Calculations on Hf$_{3}$SiO$_{8}$ (Immm) (Imm2-ordered) with r2SCAN yield a lattice constant a of 6.175 Å, a lattice constant b of 6.627 Å, a lattice constant c of 6.563 Å, a density of 8.552 g/cm³ and a mean distance to the nearest neighbour of 1.908 Å.
Calculations on Ag$_{2}$TeO$_{3}$ (C2/m) (uniaxial [100] strain of -1%) with PBEsol yield a lattice constant a of 11.44 Å, a lattice constant b of 6.167 Å, a lattice constant c of 7.427 Å, a density of 5.923 g/cm³, a mean distance to the nearest neighbour of 2.015 Å and a shortest distance from Ag to its first shell of neighbours of 2.049 Å.
Calculations on Ag$_{2}$GaVTe$_{4}$ (I$\bar{4}$) (uniaxial [001] strain of +1%) with LDA yield a lattice constant a of 6.124 Å, a lattice constant c of 12.24 Å, a density of 6.126 g/cm³, a mean distance to the nearest neighbour of 2.613 Å, a shortest distance from V to its first shell of neighbours of 2.574 Å and a longest distance from V to its first shell of neighbours of 2.574 Å.
With PBE+D3(BJ), we obtain for TeSe (P3$_{2}$21) (-1.6% isotropic strain within the (0001) plane) a lattice constant a of 4.101 Å, a lattice constant c of 11.26 Å, a density of 6.278 g/cm³, a mean distance to the nearest neighbour of 2.686 Å, a shortest distance from Te to its first shell of neighbours of 2.686 Å and a longest distance from Te to its first shell of neighbours of 2.686 Å.
With r2SCAN+D3(BJ), we obtain for NbPtSe$_{4}$ (P2/m) (at 8 GPa) a lattice constant a of 5.407 Å, a lattice constant b of 3.562 Å, a lattice constant c of 6.101 Å, a density of 8.535 g/cm³, a mean distance to the nearest neighbour of 2.517 Å and a mean distance from the Nb site to its 6 nearest neighbours of 2.562 Å.
With PBE+U, we obtain for Gd$_{2}$Fe$_{12}$Si$_{7}$ (P$\bar{6}$) a lattice constant a of 9.180 Å and a lattice constant c of 3.741 Å.
Calculations on SnSi3 (P-4m2) (+2% biaxial strain in the (110) plane) with PBE yield a lattice constant a of 4.071 Å, a lattice constant c of 5.906 Å, a density of 3.445 g/cm³, a mean distance to the nearest neighbour of 2.475 Å, a shortest distance from Sn to its first shell of neighbours of 2.603 Å and a longest distance from Sn to its first shell of neighbours of 2.603 Å.
Experiment gives PdZn (P4/mmm) a = 2.899, c = 3.346 Å (diffraction). Calculations on L10 PdZn with PBEsol yield a lattice constant a of 2.866 Å, a lattice constant c of 3.344 Å, a density of 10.38 g/cm³, a mean distance to the nearest neighbour of 2.627 Å, a shortest distance from Pd to its first shell of neighbours of 2.627 Å and a longest distance from Pd to its first shell of neighbours of 2.866 Å.
With PBEsol, we obtain for Bi$_{2}$MnFeO$_{6}$ (R3) (+1.5% isotropic strain within the (0001) plane) a lattice constant a of 5.574 Å, a lattice constant c of 13.16 Å, a density of 8.789 g/cm³, a mean distance to the nearest neighbour of 2.031 Å, a shortest distance from O to its first shell of neighbours of 1.933 Å and a longest distance from O to its first shell of neighbours of 2.090 Å.
With PBE+D3(BJ), we obtain for Sn$_{3}$S$_{4}$Se$_{2}$ (P$\bar{3}$m1) (+0.75% isotropic strain within the (0001) plane) a lattice constant a of 3.751 Å, a lattice constant c of 17.44 Å, a density of 5.020 g/cm³, a mean distance to the nearest neighbour of 2.627 Å, a shortest distance from S to its first shell of neighbours of 2.605 Å and a longest distance from S to its first shell of neighbours of 2.608 Å.
With PBE, we obtain for TbRh4Co (Cmcm) a lattice constant a of 3.852 Å, a lattice constant b of 15.34 Å and a lattice constant c of 6.544 Å.
When HgCl (I4/mmm) is measured, a = 4.48, c = 10.906 Å and the density is 7.16 g/cm³ (tetragonal, 298 K). Calculations on HgCl (I4/mmm) with r2SCAN+D3(BJ) yield a lattice constant a of 4.442 Å, a lattice constant c of 11.04 Å, a density of 7.196 g/cm³ and a mean distance to the nearest neighbour of 2.458 Å.
As measured, NbAs (I41md) has a = 3.452, c = 11.68 Å (NbAs type) and a density of 7.93 g/cm³ (tetragonal). Calculations on NbAs (I4$_{1}$md) with LDA yield a lattice constant a of 3.423 Å, a lattice constant c of 11.54 Å, a density of 8.246 g/cm³ and a mean distance to the nearest neighbour of 2.591 Å.
In experiments on unstrained MgGeN2 (Pna21), the density is 4.41 g/cm³ (X-ray density, X-ray powder diffraction). With PBEsol, we obtain for MgGeN2 (P3m1) (+0.8% biaxial strain in the (0001) plane) a lattice constant a of 3.235 Å, a lattice constant c of 5.348 Å, a density of 4.281 g/cm³, a mean distance to the nearest neighbour of 1.881 Å, a shortest distance from Mg to its first shell of neighbours of 1.995 Å and a longest distance from Mg to its first shell of neighbours of 2.149 Å.
With PBEsol, we obtain for RhAl$_{3}$ (Pm$\bar{3}$m) a lattice constant a of 3.852 Å, a density of 5.343 g/cm³, a mean distance to the nearest neighbour of 2.724 Å, a shortest distance from Rh to its first shell of neighbours of 2.724 Å and a longest distance from Rh to its first shell of neighbours of 2.724 Å.
With PBEsol, we obtain for BiFeTa$_{2}$O$_{8}$ (Cm) a lattice constant a of 12.70 Å, a lattice constant b of 3.859 Å, a lattice constant c of 6.214 Å, a density of 8.231 g/cm³, a mean distance to the nearest neighbour of 1.985 Å and a β of the conventional cell of 90.56 °.
Calculations on Sn$_{3}$S$_{5}$Se (P3m1) (-1.5% isotropic strain within the (0001) plane) with PBE+D3(BJ) yield a lattice constant a of 3.641 Å, a lattice constant c of 17.74 Å, a density of 4.856 g/cm³, a mean distance to the nearest neighbour of 2.587 Å, a shortest distance from S to its first shell of neighbours of 2.574 Å and a longest distance from S to its first shell of neighbours of 2.579 Å.
Calculations on SiZr$_{2}$GeO$_{8}$ (Pmm2) with PBE+D3(BJ) yield a lattice constant a of 3.197 Å, a lattice constant b of 3.590 Å, a lattice constant c of 11.11 Å, a density of 5.356 g/cm³, a mean distance to the nearest neighbour of 1.913 Å and a shortest distance from Zr to its first shell of neighbours of 1.955 Å.
In experiments on LuTaO4 (phase not stated), the density is 9.75 g/cm³. Calculations on LuTaO4 (P-4m2) with PBE yield a lattice constant a of 3.564 Å, a lattice constant c of 5.327 Å, a density of 10.30 g/cm³, a mean distance to the nearest neighbour of 2.077 Å and a shortest distance from Ta to another atom of 2.017 Å.
With PBE+U, we obtain for Rb3FeNi2F9 (P63/mmc) a lattice constant a of 6.009 Å and a lattice constant c of 14.52 Å.
Calculations on GaAlSe$_{3}$ (C2/m) (+2% isotropic strain within the (001) plane) with PBE yield a lattice constant a of 16.77 Å, a lattice constant b of 3.935 Å, a lattice constant c of 7.414 Å, a density of 4.652 g/cm³, a mean distance to the nearest neighbour of 2.488 Å and a shortest distance from Al to its first shell of neighbours of 2.558 Å.
Calculations on Ti10Ge5Si (Amm2) (+1% biaxial strain in the (100) plane) with PBEsol yield a lattice constant a of 5.118 Å, a lattice constant b of 13.07 Å, a lattice constant c of 7.564 Å, a density of 5.708 g/cm³, a mean distance to the nearest neighbour of 2.571 Å and a shortest distance from Ti to its first shell of neighbours of 2.547 Å.
Calculations on RbCrNb$_{2}$O$_{7}$ (Pmc2$_{1}$) with PBE+U yield a lattice constant a of 11.07 Å, a lattice constant b of 5.196 Å and a lattice constant c of 5.438 Å.
With PBEsol, we obtain for BaAg$_{2}$Ga (R$\bar{3}$m) (+1.5% isotropic strain within the (0001) plane) a lattice constant a of 4.636 Å, a lattice constant c of 16.88 Å, a density of 6.704 g/cm³, a mean distance to the nearest neighbour of 2.859 Å, a shortest distance from Ag to its first shell of neighbours of 2.718 Å and a longest distance from Ag to its first shell of neighbours of 2.837 Å.